Computed values

Task: estimate the DFT-PBE result for SnSi2CGe2 (Imm2, no. 44) (+1.2% isotropic strain within the (100) plane).
Answer: atomic volume 20.0 Å^3/atom

Task: estimate the DFT-PBEsol result for TiNbAl6 (C2/m, no. 12) (under 8 GPa).
Answer: a-axis length 9.204 Å, b 3.745 Å, lattice parameter c 7.494 Å, ρ_calc 4.262 g/cm3, mean nearest-neighbor separation 2.644 Å and mean bond length between the Ti site and its 12 nearest neighbours 2.751 Å

Q: What does HSE06@PBE give for Ga2AlSb3 (Pm, no. 6) (+2% strain applied along the [001] axis)?
A: The calculated E_g is 0.78 eV.

Task: estimate the DFT-PBE result for Sm3Co3Ga (Cmcm).
Answer: atomic volume 19.8 Å^3/atom

Experimentally, unstrained WO2 (P21/c) has a volume of 11.09 Å³/atom (diffraction).
Q: What does DFT-PBEsol give for rutile tungsten(IV) oxide (P42/mnm, no. 136) (+1.2% isotropic strain within the (001) plane)?
A: The atomic volume is 11.2 Å^3/atom.

Task: estimate the DFT-PBEsol result for ordered Ga0.75Al0.25N (Cm, no. 8).
Answer: effective mass of electrons 0.21 m_0

Task: estimate the DFT-r2SCAN result for full-Heusler FeCo2In.
Answer: magnetic moment per atom 1.38 μB per atom

Task: estimate the GFN1-xTB (tight binding) result for ordered InP0.6As0.4 (R3m, no. 160) (uniaxial [0001] strain of +1.5%, laterally clamped).
Answer: elastic strain energy 1.872 meV atom⁻¹ and stress along the uniaxial loading direction (positive for tension) 1.472 GPa

Q: What does MACE-MPA-0 (machine-learned potential) give for Mg4Ag3Au (Im-3m, no. 229) (-2.25% isotropic strain within the (001) plane)?
A: The elastic strain energy is 2.652 meV atom⁻¹ and the mean in-plane stress σ_∥ (positive = tensile) is -1.004 GPa.

Task: estimate the DFT-PBEsol result for PtPdSi2 (Pmn21, no. 31) (in the unit cell of PtNiSi2).
Answer: density of states N(E) averaged over approximately E_F ± 0.2 eV 0.202 states/eV per atom

Task: estimate the HSE06@PBE result for Hf2GeSiO8 (I-4, no. 82) (+0.8% isotropic strain within the (001) plane).
Answer: calculated E_g 6.48 eV

Task: estimate the DFT (LDA) result for Sc2InAlO6 (R3, no. 146) (46% unlike-species pairs, R3 ordering).
Answer: a-axis length 5.206 Å, lattice parameter c 13.67 Å, ρ_calc 5.086 g/cm3 and mean nearest-neighbor separation 1.964 Å